{"compound": "CoAl2", "space_group": "P-3m1", "system": "neutral H in an interstitial position (H(i)), supercell of 27 atoms", "method": "PBE", "electronic density of states near the Fermi level (within about 0.4 eV) [states/eV per atom]": 0.599, "spin polarisation in the vicinity of the Fermi level [%]": -16.66, "net spin magnetization integrated over the cell [μB]": 4.23, "highest spin magnetic moment among all atomic sites [μB]": 0.612}
{"compound": "TaSe2 (tantalum diselenide)", "space_group": "P6_3/mmc", "system": "neutral O in an interstitial position (O(i)), 24-atom host supercell, Se-rich regime", "method": "PBE+D3(BJ)", "E_form [eV]": -1.31}
{"compound": "Ti2Rh3Co3", "space_group": "P-4m2", "method": "WC", "electronic density of states near the Fermi level (within about 0.4 eV) [states/eV per atom]": 1.169, "spin polarisation in the vicinity of the Fermi level [%]": -23.21, "highest spin magnetic moment among all atomic sites [μB]": 0.993}
{"compound": "NaAg2", "space_group": "P6/mmm", "system": "In replacing Ag (In(Ag)), substituted fraction x = 1/18", "method": "PBE", "remark": "doubtful: it includes the strain energy of another functional's geometry", "substitution energy [eV]": -0.25}
{"compound": "Be3Mn", "space_group": "Pm-3m", "system": "(111) facet, 9.3-Å-thick slab", "method": "PBEsol", "work function Φ [eV]": 5.32}
{"compound": "zinc-blende SiGe", "space_group": "F-43m", "system": "(110) surface, 21.8 Å film, hydrogen-capped", "method": "WC", "conduction band minimum below the vacuum level [eV]": 3.60}
{"compound": "B20 manganese monosilicide", "system": "(001) facet, 8.9-Å-thick slab", "method": "PBEsol", "average nearest-neighbor distance ⟨dNN⟩ [Å]": 2.309, "extent of the slab's atomic coordinates along the surface normal [Å]": 7.531, "shortest nearest-neighbor distance [Å]": 2.271}
{"compound": "beta-gallium oxide", "method": "LDA", "volume per atom [Å3/atom]": 10.3, "measured": "volume 10.44 Å³/atom (273 K, diffraction)"}
{"compound": "MoSiC2", "space_group": "P6_3mc", "method": "PBE", "E_f [eV atom⁻¹]": 0.25}
{"compound": "In2TeSe", "space_group": "P1", "method": "PBE0@PBE", "calculated maximum bandgap in the neighbourhood of the Fermi energy [eV]": 1.524, "calculated energy separation between the highest filled and lowest empty states [eV]": 1.524}
{"compound": "WAlAs", "space_group": "I4mm", "system": "(110) facet, 11.6-Å-thick slab", "method": "rSCAN", "work function Φ [eV]": 4.09}
{"compound": "RhO2", "space_group": "P42/mnm", "system": "F substituting for O, 1 in 16", "method": "r2SCAN", "electronic density of states near the Fermi level (within about 0.4 eV) [states/eV per atom]": 0.544}
{"compound": "TiWSi4", "space_group": "F222", "method": "PET-OMat-S (machine-learned potential)", "polycrystalline shear modulus in the Voigt-Reuss-Hill approximation [GPa]": 125.4, "Young's modulus (Voigt–Reuss–Hill average) [GPa]": 305.0, "Poisson's ratio from the Hill-averaged bulk and shear moduli": 0.216, "longitudinal sound velocity vl (polycrystalline) [km/s]": 7.103, "polycrystalline shear wave velocity [km/s]": 4.274, "Debye temperature derived from elastic moduli [K]": 585.7}
{"compound": "WMn2Sn", "space_group": "Fm-3m", "system": "(110) facet, 8.6-Å-thick slab", "method": "r2SCAN", "remark": "doubtful", "electronic density of states near the Fermi level (within about 0.2 eV) [states/eV per atom]": 1.065}
{"compound": "monoclinic cobalt monogermanide", "system": "(100) facet, 5.7-Å-thick slab", "method": "PBEsol", "electronic density of states near the Fermi level (within about 0.2 eV) [states/eV per atom]": 0.779}
{"compound": "SnSiGe2", "space_group": "R3m", "system": "(11-20) facet, film thickness: 6.2 Å, termination: H", "method": "PBE", "conduction band minimum below the vacuum level [eV]": 3.18}
{"compound": "Ga3P2As", "space_group": "I-4m2", "system": "(100) facet, 7.8-Å-thick slab", "method": "HSE06@PBE", "calculated minimum vertical band gap [eV]": 2.318}
{"compound": "zinc-blende GaSb", "space_group": "F-43m", "system": "(110) surface, 8.6 Å film", "method": "LDA", "remark": "doubtful: it includes the strain energy of another functional's geometry", "surface energy per unit area [J/m^2]": 0.66}
{"compound": "Li3GaAl2O6", "space_group": "C2/m", "system": "Cd replacing Al (Cd(Al)), substituted fraction x = 1/6", "method": "PBEsol", "a [Å]": 9.743, "b [Å]": 2.890, "length of lattice vector c [Å]": 8.242, "⟨dNN⟩ (dopant site, 6-fold coordination) [Å]": 2.164, "relative variation of the volume per atom [%]": 4.407}
{"compound": "BaSeS3", "space_group": "P2_1/m", "system": "(001) facet, 20.4-Å-thick slab", "method": "PBEsol", "surface energy per unit area [J/m^2]": 0.18}
{"compound": "hcp ruthenium", "system": "(11-20) facet, 5.4-Å-thick slab", "method": "EAM (force field)", "surface energy per unit area [J/m^2]": 3.16}
{"compound": "Hf3TiC2N2", "space_group": "P4mm", "system": "S substituting for N (next to 2 Hf and 4 Ti), 1 in 8", "method": "r2SCAN+SOC", "remark": "doubtful: it includes the strain energy of another functional's geometry", "substitution energy [eV]": 1.22}
{"compound": "LaIn6", "space_group": "P4/nbm", "method": "r2SCAN", "electronic density of states near the Fermi level (within about 0.4 eV) [states/eV per atom]": 0.235}
{"compound": "zinc-blende CdSe", "space_group": "F-43m", "method": "HSE06@PBE", "calculated E_gap [eV]": 1.24, "measured": "band gap 1.7 eV (sphalerite, 300 K, direct)"}
{"compound": "GaAl2N3", "space_group": "R3", "system": "B replacing Ga (B(Ga)) (site 1 of 2), substituted fraction x = 1/8", "method": "MACE-MPA-0 (machine-learned potential)", "substitution energy [eV]": 0.42}
{"compound": "rosiaite-type lead metaantimonate", "system": "(11-20) facet, 10.8-Å-thick slab", "method": "PBEsol", "conduction band minimum below the vacuum level [eV]": 5.02}
{"compound": "Ta3Fe", "space_group": "Fm-3m", "method": "EAM (force field)", "enthalpy of mixing ΔH_mix with respect to pure Im-3m tantalum and Im-3m iron [meV/atom]": -272.2}
{"compound": "Sb4Se3S3", "space_group": "P2/m", "method": "PBE+D3(BJ)", "polycrystalline shear modulus in the Voigt-Reuss-Hill approximation [GPa]": 25.44, "Young's modulus (Voigt–Reuss–Hill average) [GPa]": 62.63, "highest Γ-point phonon frequency of the simulation cell [cm⁻¹]": 262.4, "Poisson's ratio from the Hill-averaged bulk and shear moduli": 0.231}
{"compound": "Sn3Ge5S4Se4", "space_group": "Pm", "method": "r2SCAN+rVV10", "E_f [eV atom⁻¹]": -0.35}
{"compound": "HgSO4 (mercuric sulfate)", "system": "Au replacing Hg (Au(Hg)) in a sheet, substituted fraction x = 1/4", "method": "revPBE+D3(BJ)", "ionization potential (IP) [eV]": 6.93}
{"compound": "In4TeSeS2", "space_group": "Pm", "method": "r2SCAN+D3(BJ)", "avg. interlayer spacing [Å]": 8.581}
{"compound": "ilmenite-type MgSnO3", "space_group": "R-3", "system": "(11-20) surface, 10.6 Å film", "method": "PBEsol", "average nearest-neighbor distance ⟨dNN⟩ [Å]": 2.015, "extent of the slab's atomic coordinates along the surface normal [Å]": 10.02, "shortest nearest-neighbor distance [Å]": 1.912}